{"compound": "GeN2OSi", "space_group": "Cm, No. 8", "system": "under uniaxial strain of +1% in the [100] direction", "method": "DFT-PBEsol", "electron effective mass [electron masses]": 0.45}
{"compound": "SnGeSi8C10", "space_group": "Pm", "method": "DFT-PBEsol", "electron effective mass [electron masses]": 0.32}
{"compound": "zinc-blende CdSe", "method": "WC", "electron effective mass [electron masses]": 0.04, "observed": "CdSe (F-43m): electron mass 0.119 m_e (film, doped, 10.5 nm, 4.2 K, cyclotron resonance)"}
{"compound": "Ti2N2O", "space_group": "Cmc21", "system": "+1.5% biaxial strain in the (010) plane", "method": "DFT-PBEsol", "electron effective mass [electron masses]": 0.99}